Within r2SCAN meta-GGA, ZnCeAsN in R-3m is found to have a volume of 18.2 Å3/atom.
Experiment gives ZrGeTe (P4/nmm) a volume of 21.42 Å³/atom (diffraction). ZrGeTe in P4/nmm was studied in r2SCAN+rVV10, where its volume equals 22.6 Å3/atom.
Experiment gives ThCs2Cl6 (P-3m1) a volume of 33.68 Å³/atom (diffraction). ThCs2Cl6 in P-3m1 was studied in r2SCAN meta-GGA, where its volume equals 34.3 Å3/atom.
Within r2SCAN+rVV10, MnSbF7 in C2/m is found to have a volume of 16.6 Å3/atom.
Mn10Tb3Na23O36 in P1 was studied in r2SCAN+U, where its volume equals 10.9 Å3/atom.
Experimentally, YB12 (Fm-3m) has a volume of 8.11 Å³/atom (diffraction). YB12 in Fm-3m was studied in r2SCAN meta-GGA, where its volume equals 8.1 Å3/atom.
Within r2SCAN meta-GGA, Mn3MoB4 in Imm2 is found to have a volume of 9.0 Å3/atom.
In experiments on CrAs (Pnma), the volume is 15.57 Å³/atom (diffraction). CrAs (chromium arsenide) in P6_3/mmc was studied in DFT (PBE), where its volume equals 16.3 Å3/atom.
Within r2SCAN meta-GGA, Bi3PbO4Te2 in Amm2 is found to have a volume of 21.6 Å3/atom.
Within r2SCAN meta-GGA, Zn3Mg3Ca2Ge3 in P-62m is found to have a volume of 20.5 Å3/atom.
MnNaI4 in Cc was studied in r2SCAN meta-GGA, where its volume equals 38.4 Å3/atom.
NbLu2LiO6 in Pnnm was studied in HSE06 hybrid DFT, where its volume equals 12.8 Å3/atom.
PrSeS in P2_1/c was studied in r2SCAN meta-GGA, where its volume equals 24.3 Å3/atom.
Measurements on PuMn2 (Fd-3m) find a volume of 16.14 Å³/atom (diffraction). Within DFT (PBE), C15 PuMn2 in Fd-3m is found to have a volume of 15.5 Å3/atom.
BaNaPO4 in I-4 was studied in DFT (PBE), where its volume equals 16.1 Å3/atom.
Within HSE06 hybrid DFT, CsMgBr3 in P63/mmc is found to have a volume of 34.5 Å3/atom.
Within r2SCAN+U+rVV10, NbMnBr6 in R3 is found to have a volume of 29.1 Å3/atom.
Within r2SCAN meta-GGA, Cr3CsSb5 in Amm2 is found to have a volume of 29.0 Å3/atom.
Within r2SCAN meta-GGA, LiAlSi3O8 in C2 is found to have a volume of 13.5 Å3/atom.
Within r2SCAN meta-GGA, Ni2RaGeP in P4/nmm is found to have a volume of 20.3 Å3/atom.
Al2CoMg in P4_2/mnm was studied in DFT (PBE), where its volume equals 16.3 Å3/atom.
Within r2SCAN+D4, HgBiO2Br in Pbcn is found to have a volume of 20.3 Å3/atom.
Within PBE0, AgLu17Sr6O32 in Pm is found to have a volume of 13.8 Å3/atom.
PdNiRb2F6 in Fm-3m was studied in DFT (PBE), where its volume equals 15.2 Å3/atom.